## SrCaGaTaO6 (space group I-4), +3.6% (001) biaxial strain
PBEsol results
strain energy per atom: 22.61 meV/atom
direction-averaged in-plane stress σ_ip (positive for tension): 8.243 GPa

## TiMoS3 (space group P2_1/m), -1.5% (001) biaxial strain
WC results
average DOS within approximately ±0.2 eV of the Fermi level: 0.357 states/eV per atom

## W4SSe6Te (space group Cm)
rev-vdW-DF2 results
m_h* (harmonic average over directions): 0.988 mₑ

## L21 YAu2In
AM05 results
cell volume per atom: 20.4 Å3/atom
measured: volume 20.58 Å³/atom (diffraction)

## TiVSi4 (space group Amm2), -1.2% biaxial strain in the (010) plane
PBEsol results
strain energy per atom: 3.160 meV/atom
direction-averaged in-plane stress σ_ip (positive for tension): -3.186 GPa

## CoSi (cobalt monosilicide) (space group Pnma)
r2SCAN results
average DOS within approximately ±0.2 eV of the Fermi level: 0.500 states/eV per atom

## ordered Mg0.25Zn0.75O (space group Cc)
SevenNet-0+D3(BJ) (machine-learned potential) results
ΔH_f: -1.80 eV per atom

## HfMoN2 (space group P3m1)
WC results
average DOS within approximately ±0.2 eV of the Fermi level: 0.485 states/eV per atom

## CoNiGeSi (space group Pm), +2% [001] uniaxial strain, lateral dimensions fixed
PBE results
average DOS within approximately ±0.2 eV of the Fermi level: 0.370 states/eV per atom
strain energy per atom: 3.949 meV/atom
stress along the uniaxial loading direction (positive for tension): 4.600 GPa

## AuAsSn2O6 (space group Pmm2)
PBE results
cell volume per atom: 13.7 Å3/atom

## Ga3NO3 (space group P63/m), +2.4% biaxial strain in the (10-10) plane
PET-MAD-S 1.6 (machine-learned potential) results
cell volume per atom: 13.3 Å3/atom

## CdHgSSe (space group P3m1), at a pressure of 4 GPa
PET-OMAD-S (machine-learned potential) results
cell volume per atom: 25.1 Å3/atom

## ScBa2TaO6 (space group P4/mmm)
SevenNet-0 (machine-learned potential) results
K_0: 141 GPa

## Bh-ordered CoPt
optB86b-vdW results
cell volume per atom: 13.4 Å3/atom
measured: CoPt (P4/mmm): volume 13.34 Å³/atom (diffraction)

## K3BiNb2O9 (space group P4mm)
PBE results
density: 5.250 g cm⁻³
average nearest-neighbour interatomic distance: 2.186 angstrom
cell length a: 4.101 angstrom
lattice parameter c: 12.34 angstrom
mean distance d_avg of the 6 nearest atoms from the Bi site: 2.103 angstrom

## AlPO4 (aluminum phosphate) (space group I-4)
PBEsol results
remark: doubtful
average nearest-neighbour interatomic distance: 1.568 angstrom

## rhombohedral gallium fluoride, lattice fixed to that of AlF3
TASK results
calculated minimum direct band gap: 7.688 eV
measured: unstrained GaF3 (R-3c): band gap 9.8 eV

## InGaSeTe (space group P-6m2)
LDA results
remark: doubtful: the gap is so narrow that the bands may be inverted
m_h* (harmonic average over directions): 0.078 mₑ

## Pb2ZrSnO6 (space group Pmm2), +3.6% biaxial strain in the (010) plane, other dimensions held
PBEsol results
m_h* (harmonic average over directions): 0.690 mₑ
direction-averaged in-plane stress σ_ip (positive for tension): 8.684 GPa

## ordered InTe0.5Se0.5 (space group Cm), under uniaxial strain of -0.8% in the [100] direction
PBE+D4 results
strain energy per atom: 0.303 meV/atom
stress along the uniaxial loading direction (positive for tension): -0.376 GPa

## Ni5Te8 (space group C2/m)
PET-OMat-S (machine-learned potential) results
VRH shear modulus G: 30.17 GPa
isotropic Young's modulus in the Voigt–Reuss–Hill (VRH) scheme: 78.24 GPa

## Ga6AlSb7 (space group Imm2), +0.5% biaxial strain in the (001) plane
r2SCAN results
calculated minimum direct band gap: 0.496 eV

## LuGaSb (space group Imma)
PBE results
average DOS within approximately ±0.2 eV of the Fermi level: 0.433 states/eV per atom

## EuNbF7 (space group P2_1/m)
PBE+U results
ΔH_f: -3.69 eV per atom

## TaS2 (tantalum disulfide), 2D form
r2SCAN results
average DOS within approximately ±0.2 eV of the Fermi level: 0.738 states/eV per atom
mean in-plane stiffness (2D Young's modulus): 112.3 N/m

## Mn2Ni (space group I4/mmm)
MEAM (force field) results
remark: not the ground state
lowest Γ-point phonon frequency excluding acoustic modes (imaginary reported as negative): 132.4 cm-1

## SnSi4C2Ge3 (space group Cm), under uniaxial strain of +1% in the [001] direction
SevenNet-l3i5 (machine-learned potential) results
cell volume per atom: 17.7 Å3/atom

## InGaAl2O6 (space group R3)
MACE-MPA-0 (machine-learned potential) results
ΔH_f: -2.48 eV per atom

## InGaO3 (space group R-3), at a pressure of 16 GPa
HSE06@PBE results
calculated energy gap: 3.92 eV
measured: InGaO3 (β-Ga2O3 type, C2/m) at ambient pressure: band gap 3.3 eV (approximate)

## IrPtNi2Si4 (space group Pm)
r2SCAN results
average DOS within approximately ±0.2 eV of the Fermi level: 0.259 states/eV per atom

## R8 silicon (space group R-3), +2% (0001) biaxial strain
SCC-DFTB (tight binding) results
calculated minimum direct band gap: 0.857 eV
measured: unstrained Si (phase not stated): smallest direct gap 3.4 eV (4 K)

## C15 CaAl2
r2SCAN results
cell volume per atom: 21.3 Å3/atom
measured: volume 21.49 Å³/atom (diffraction)